* ordered Si0.5Sn0.5 (F-43m): PBEsol hole effective mass mh* harmonically averaged over directions 0.085 m_e
* ordered Sr0.5Ca0.5ZrO3 (P4/mmm): revPBE (remark: doubtful: it includes the strain energy of another functional's geometry) ΔEf -3.2 eV atom⁻¹
* AlFeBi2O6 (R-3): LDA+U mean atomic volume 11 A^3/atom
* In4NP3 (R3m): PBE arithmetic mean of the Voigt and Reuss shear moduli 28.14 GPa, polycrystalline Young's modulus (Hill) 73.87 GPa, single-crystal elastic constant C11 103.5 GPa, single-crystal elastic constant C12 50.08 GPa, single-crystal elastic constant C13 38.07 GPa, single-crystal elastic constant C33 132.5 GPa
* CdCl2 (P-3m1): PBE0@PBE computed direct band gap 5.665 eV; vs lab value: CdCl2 (R-3m): band gap = 6.4 eV (single crystal, near-normal-incidence reflectance)
* B2 AlRh (Pm-3m): AM05 D(E) averaged from about 0.2 eV below to about 0.2 eV above EF 0.260 states/eV per atom, arithmetic mean of the Voigt and Reuss shear moduli 102.4 GPa, polycrystalline Young's modulus (Hill) 264.5 GPa, single-crystal elastic constant C11 314.3 GPa, single-crystal elastic constant C12 160.2 GPa, single-crystal elastic constant C44 123.8 GPa
* Mn2Sb2O5 (P-3m1): LDA max. atomic spin moment ms 4.714 Bohr magnetons
* VCsI3 (P6_3/mmc), ferromagnetic (0001) planes stacked antiferromagnetically: PBEsol magnetic moment per atom 0.0 μB/atom